Compound, Symmetry, Method, Remark, Result, measured
double perovskite strontium copper tungstate, -, r²SCAN+U, without scattering by spins, lattice thermal conductivity along a at 300 K by the Boltzmann equation in r2SCAN+U 2.63 W/(m K); lattice thermal conductivity along b at 300 K by the Boltzmann equation in r2SCAN+U 2.63 W/(m K); lattice thermal conductivity along c at 300 K by the Boltzmann equation in r2SCAN+U 2.39 W/(m K); lattice thermal conductivity in its best direction at 300 K by the Boltzmann equation in r2SCAN+U 2.63 W/(m K); mean lattice thermal conductivity with one isotope of each element at 300 K by the Boltzmann equation in r2SCAN+U 2.56 W/(m K), -
Ni5O6, C2/m, r²SCAN+U, without scattering by spins, lattice thermal conductivity along a at 300 K by the Boltzmann equation in r2SCAN+U 12.08 W/(m K); lattice thermal conductivity along b at 300 K by the Boltzmann equation in r2SCAN+U 12.00 W/(m K); lattice thermal conductivity along c at 300 K by the Boltzmann equation in r2SCAN+U 11.94 W/(m K); lattice thermal conductivity in its best direction at 300 K by the Boltzmann equation in r2SCAN+U 12.10 W/(m K); mean lattice thermal conductivity with one isotope of each element at 300 K by the Boltzmann equation in r2SCAN+U 12.17 W/(m K), -
tetragonal spinel manganese orthotitanate, -, r²SCAN+U, without scattering by spins, lattice thermal conductivity along a at 300 K by the Boltzmann equation in r2SCAN+U 6.90 W/(m K); lattice thermal conductivity along b at 300 K by the Boltzmann equation in r2SCAN+U 6.90 W/(m K); lattice thermal conductivity along c at 300 K by the Boltzmann equation in r2SCAN+U 7.28 W/(m K); lattice thermal conductivity in its best direction at 300 K by the Boltzmann equation in r2SCAN+U 7.28 W/(m K); mean lattice thermal conductivity with one isotope of each element at 300 K by the Boltzmann equation in r2SCAN+U 7.04 W/(m K), -
monoclinic vanadium(IV) oxide, "P21/c, No. 14", r²SCAN+U, without scattering by spins, lattice thermal conductivity along a at 300 K by the Boltzmann equation in r2SCAN+U 5.76 W/(m K); lattice thermal conductivity along b at 300 K by the Boltzmann equation in r2SCAN+U 4.73 W/(m K); lattice thermal conductivity along c at 300 K by the Boltzmann equation in r2SCAN+U 5.29 W/(m K); lattice thermal conductivity in its best direction at 300 K by the Boltzmann equation in r2SCAN+U 6.13 W/(m K); mean lattice thermal conductivity with one isotope of each element at 300 K by the Boltzmann equation in r2SCAN+U 5.36 W/(m K), "thermal conductivity = 3.5 W/(m K) (polycrystal, 99% dense, 295 K, laser flash)"
Ca2PN3, "Cmce, No. 64", r²SCAN+U+rVV10, -, lattice thermal conductivity along a at 300 K by the Boltzmann equation in r2SCAN+U 9.98 W/(m K); lattice thermal conductivity along b at 300 K by the Boltzmann equation in r2SCAN+U 6.98 W/(m K); lattice thermal conductivity along c at 300 K by the Boltzmann equation in r2SCAN+U 7.60 W/(m K); share of the heat-carrying phonons' scattering that is by four-phonon collisions at 300 K by the Boltzmann equation in r2SCAN+U 6.1 %; free path beyond which half of the heat is carried at 300 K by the Boltzmann equation in r2SCAN+U 34.7 nm; mean lattice thermal conductivity with one isotope of each element at 300 K by the Boltzmann equation in r2SCAN+U 8.27 W/(m K), -
Co2As2O5, "P-1, No. 2", r²SCAN+U, without scattering by spins, lattice thermal conductivity along a at 300 K by the Boltzmann equation in r2SCAN+U 2.88 W/(m K); lattice thermal conductivity along b at 300 K by the Boltzmann equation in r2SCAN+U 1.51 W/(m K); lattice thermal conductivity along c at 300 K by the Boltzmann equation in r2SCAN+U 1.62 W/(m K); lattice thermal conductivity in its best direction at 300 K by the Boltzmann equation in r2SCAN+U 2.88 W/(m K); mean lattice thermal conductivity with one isotope of each element at 300 K by the Boltzmann equation in r2SCAN+U 2.11 W/(m K), -
hübnerite (manganese tungsten oxide), -, r²SCAN+U, without scattering by spins, lattice thermal conductivity along a at 300 K by the Boltzmann equation in r2SCAN+U 5.05 W/(m K); lattice thermal conductivity along b at 300 K by the Boltzmann equation in r2SCAN+U 3.60 W/(m K); lattice thermal conductivity along c at 300 K by the Boltzmann equation in r2SCAN+U 7.65 W/(m K); lattice thermal conductivity in its best direction at 300 K by the Boltzmann equation in r2SCAN+U 7.68 W/(m K); mean lattice thermal conductivity with one isotope of each element at 300 K by the Boltzmann equation in r2SCAN+U 5.45 W/(m K), -
double perovskite Ba2NiMoO6, Fm-3m, r²SCAN+U, without scattering by spins, lattice thermal conductivity along a at 300 K by the Boltzmann equation in r2SCAN+U 6.60 W/(m K); lattice thermal conductivity along b at 300 K by the Boltzmann equation in r2SCAN+U 6.60 W/(m K); lattice thermal conductivity along c at 300 K by the Boltzmann equation in r2SCAN+U 6.60 W/(m K); lattice thermal conductivity in its best direction at 300 K by the Boltzmann equation in r2SCAN+U 6.60 W/(m K); mean lattice thermal conductivity with one isotope of each element at 300 K by the Boltzmann equation in r2SCAN+U 6.71 W/(m K), -
NiSnF4, "P-1, No. 2", r²SCAN+U, without scattering by spins, lattice thermal conductivity along a at 300 K by the Boltzmann equation in r2SCAN+U 1.56 W/(m K); lattice thermal conductivity along b at 300 K by the Boltzmann equation in r2SCAN+U 1.48 W/(m K); lattice thermal conductivity along c at 300 K by the Boltzmann equation in r2SCAN+U 1.31 W/(m K); lattice thermal conductivity in its best direction at 300 K by the Boltzmann equation in r2SCAN+U 1.59 W/(m K); mean lattice thermal conductivity with one isotope of each element at 300 K by the Boltzmann equation in r2SCAN+U 1.41 W/(m K), -
delafossite copper(I) ferrite, "R-3m, No. 166", r²SCAN+U, without scattering by spins, lattice thermal conductivity along a at 300 K by the Boltzmann equation in r2SCAN+U 16.96 W/(m K); lattice thermal conductivity along b at 300 K by the Boltzmann equation in r2SCAN+U 16.96 W/(m K); lattice thermal conductivity along c at 300 K by the Boltzmann equation in r2SCAN+U 33.86 W/(m K); lattice thermal conductivity in its best direction at 300 K by the Boltzmann equation in r2SCAN+U 33.86 W/(m K); mean lattice thermal conductivity with one isotope of each element at 300 K by the Boltzmann equation in r2SCAN+U 22.94 W/(m K), "thermal conductivity = 6 W/(m K) (304 K), thermal conductivity = 8.6 W/(m K) (301 K)"
Ca2NiWO6, P21/c, r²SCAN+U, without scattering by spins, lattice thermal conductivity along a at 300 K by the Boltzmann equation in r2SCAN+U 5.07 W/(m K); lattice thermal conductivity along b at 300 K by the Boltzmann equation in r2SCAN+U 4.68 W/(m K); lattice thermal conductivity along c at 300 K by the Boltzmann equation in r2SCAN+U 5.23 W/(m K); lattice thermal conductivity in its best direction at 300 K by the Boltzmann equation in r2SCAN+U 5.61 W/(m K); mean lattice thermal conductivity with one isotope of each element at 300 K by the Boltzmann equation in r2SCAN+U 5.13 W/(m K), -
Sr3CuMnO6, C2/c, r²SCAN+U, without scattering by spins, lattice thermal conductivity along a at 300 K by the Boltzmann equation in r2SCAN+U 5.36 W/(m K); lattice thermal conductivity along b at 300 K by the Boltzmann equation in r2SCAN+U 3.91 W/(m K); lattice thermal conductivity along c at 300 K by the Boltzmann equation in r2SCAN+U 5.89 W/(m K); lattice thermal conductivity in its best direction at 300 K by the Boltzmann equation in r2SCAN+U 6.34 W/(m K); mean lattice thermal conductivity with one isotope of each element at 300 K by the Boltzmann equation in r2SCAN+U 5.09 W/(m K), -
VOF (vanadium(III) oxyfluoride), "Pmn21, No. 31", r²SCAN+U, without scattering by spins, lattice thermal conductivity along a at 300 K by the Boltzmann equation in r2SCAN+U 12.64 W/(m K); lattice thermal conductivity along b at 300 K by the Boltzmann equation in r2SCAN+U 8.69 W/(m K); lattice thermal conductivity along c at 300 K by the Boltzmann equation in r2SCAN+U 7.95 W/(m K); lattice thermal conductivity in its best direction at 300 K by the Boltzmann equation in r2SCAN+U 12.64 W/(m K); mean lattice thermal conductivity with one isotope of each element at 300 K by the Boltzmann equation in r2SCAN+U 9.77 W/(m K), -
FeAs2O6, "P-31m, No. 162", r²SCAN+U, without scattering by spins, lattice thermal conductivity along a at 300 K by the Boltzmann equation in r2SCAN+U 22.00 W/(m K); lattice thermal conductivity along b at 300 K by the Boltzmann equation in r2SCAN+U 20.67 W/(m K); lattice thermal conductivity along c at 300 K by the Boltzmann equation in r2SCAN+U 9.29 W/(m K); lattice thermal conductivity in its best direction at 300 K by the Boltzmann equation in r2SCAN+U 22.00 W/(m K); mean lattice thermal conductivity with one isotope of each element at 300 K by the Boltzmann equation in r2SCAN+U 17.37 W/(m K), -
Fe4O3F5, "Cmcm, No. 63", r²SCAN+U, without scattering by spins, lattice thermal conductivity along a at 300 K by the Boltzmann equation in r2SCAN+U 5.86 W/(m K); lattice thermal conductivity along b at 300 K by the Boltzmann equation in r2SCAN+U 8.26 W/(m K); lattice thermal conductivity along c at 300 K by the Boltzmann equation in r2SCAN+U 6.52 W/(m K); lattice thermal conductivity in its best direction at 300 K by the Boltzmann equation in r2SCAN+U 8.26 W/(m K); mean lattice thermal conductivity with one isotope of each element at 300 K by the Boltzmann equation in r2SCAN+U 6.89 W/(m K), -
Mn5VO8, "P-1, No. 2", r²SCAN+U, without scattering by spins, lattice thermal conductivity along a at 300 K by the Boltzmann equation in r2SCAN+U 3.46 W/(m K); lattice thermal conductivity along b at 300 K by the Boltzmann equation in r2SCAN+U 4.02 W/(m K); lattice thermal conductivity along c at 300 K by the Boltzmann equation in r2SCAN+U 3.87 W/(m K); lattice thermal conductivity in its best direction at 300 K by the Boltzmann equation in r2SCAN+U 4.04 W/(m K); mean lattice thermal conductivity with one isotope of each element at 300 K by the Boltzmann equation in r2SCAN+U 3.78 W/(m K), -
Mn3Fe4V6O24, P-1, r²SCAN+U, without scattering by spins, lattice thermal conductivity along a at 300 K by the Boltzmann equation in r2SCAN+U 1.68 W/(m K); lattice thermal conductivity along b at 300 K by the Boltzmann equation in r2SCAN+U 1.98 W/(m K); lattice thermal conductivity along c at 300 K by the Boltzmann equation in r2SCAN+U 1.67 W/(m K); lattice thermal conductivity in its best direction at 300 K by the Boltzmann equation in r2SCAN+U 1.98 W/(m K); mean lattice thermal conductivity with one isotope of each element at 300 K by the Boltzmann equation in r2SCAN+U 1.73 W/(m K), -
FeV3(PO4)6, R3, r²SCAN+U, without scattering by spins, lattice thermal conductivity along a at 300 K by the Boltzmann equation in r2SCAN+U 1.83 W/(m K); lattice thermal conductivity along b at 300 K by the Boltzmann equation in r2SCAN+U 1.83 W/(m K); lattice thermal conductivity along c at 300 K by the Boltzmann equation in r2SCAN+U 1.62 W/(m K); lattice thermal conductivity in its best direction at 300 K by the Boltzmann equation in r2SCAN+U 1.83 W/(m K); mean lattice thermal conductivity with one isotope of each element at 300 K by the Boltzmann equation in r2SCAN+U 1.76 W/(m K), -
Cu2Ta2O7, "P-1, No. 2", r²SCAN+U, without scattering by spins, lattice thermal conductivity along a at 300 K by the Boltzmann equation in r2SCAN+U 2.85 W/(m K); lattice thermal conductivity along b at 300 K by the Boltzmann equation in r2SCAN+U 1.80 W/(m K); lattice thermal conductivity along c at 300 K by the Boltzmann equation in r2SCAN+U 1.58 W/(m K); lattice thermal conductivity in its best direction at 300 K by the Boltzmann equation in r2SCAN+U 3.00 W/(m K); mean lattice thermal conductivity with one isotope of each element at 300 K by the Boltzmann equation in r2SCAN+U 2.11 W/(m K), -
ZrSiO3, "R-3, No. 148", r²SCAN+U+rVV10, -, lattice thermal conductivity along a at 300 K by the Boltzmann equation in r2SCAN+U 8.63 W/(m K); lattice thermal conductivity along b at 300 K by the Boltzmann equation in r2SCAN+U 8.63 W/(m K); lattice thermal conductivity along c at 300 K by the Boltzmann equation in r2SCAN+U 8.62 W/(m K); share of the heat-carrying phonons' scattering that is by four-phonon collisions at 300 K by the Boltzmann equation in r2SCAN+U 3.6 %; free path beyond which half of the heat is carried at 300 K by the Boltzmann equation in r2SCAN+U 46.7 nm; mean lattice thermal conductivity with one isotope of each element at 300 K by the Boltzmann equation in r2SCAN+U 8.70 W/(m K), -
Ba2SrCoV2F14, "C2/c, No. 15", r²SCAN+U, without scattering by spins, lattice thermal conductivity along a at 300 K by the Boltzmann equation in r2SCAN+U 1.08 W/(m K); lattice thermal conductivity along b at 300 K by the Boltzmann equation in r2SCAN+U 1.12 W/(m K); lattice thermal conductivity along c at 300 K by the Boltzmann equation in r2SCAN+U 0.90 W/(m K); lattice thermal conductivity in its best direction at 300 K by the Boltzmann equation in r2SCAN+U 1.12 W/(m K); mean lattice thermal conductivity with one isotope of each element at 300 K by the Boltzmann equation in r2SCAN+U 1.03 W/(m K), -
Ruddlesden–Popper Ca3Mn2O7, "Cmc21, No. 36", r²SCAN+U, without scattering by spins, lattice thermal conductivity along a at 300 K by the Boltzmann equation in r2SCAN+U 4.36 W/(m K); lattice thermal conductivity along b at 300 K by the Boltzmann equation in r2SCAN+U 4.69 W/(m K); lattice thermal conductivity along c at 300 K by the Boltzmann equation in r2SCAN+U 4.96 W/(m K); lattice thermal conductivity in its best direction at 300 K by the Boltzmann equation in r2SCAN+U 4.96 W/(m K); mean lattice thermal conductivity with one isotope of each element at 300 K by the Boltzmann equation in r2SCAN+U 4.68 W/(m K), -
CrF3 (chromic fluoride), "R-3c, No. 167", r²SCAN+U, without scattering by spins, lattice thermal conductivity along a at 300 K by the Boltzmann equation in r2SCAN+U 15.73 W/(m K); lattice thermal conductivity along b at 300 K by the Boltzmann equation in r2SCAN+U 15.73 W/(m K); lattice thermal conductivity along c at 300 K by the Boltzmann equation in r2SCAN+U 26.50 W/(m K); lattice thermal conductivity in its best direction at 300 K by the Boltzmann equation in r2SCAN+U 26.50 W/(m K); mean lattice thermal conductivity with one isotope of each element at 300 K by the Boltzmann equation in r2SCAN+U 19.36 W/(m K), -
MnHfCl6, "P-31c, No. 163", r²SCAN+U+rVV10, without scattering by spins, lattice thermal conductivity along a at 300 K by the Boltzmann equation in r2SCAN+U 1.75 W/(m K); lattice thermal conductivity along b at 300 K by the Boltzmann equation in r2SCAN+U 1.75 W/(m K); lattice thermal conductivity along c at 300 K by the Boltzmann equation in r2SCAN+U 0.59 W/(m K); mean lattice thermal conductivity with one isotope of each element at 300 K by the Boltzmann equation in r2SCAN+U 1.37 W/(m K); lattice thermal conductivity in r2SCAN+U with dispersion forces at 300 K in the best direction 1.75 W/(m K), -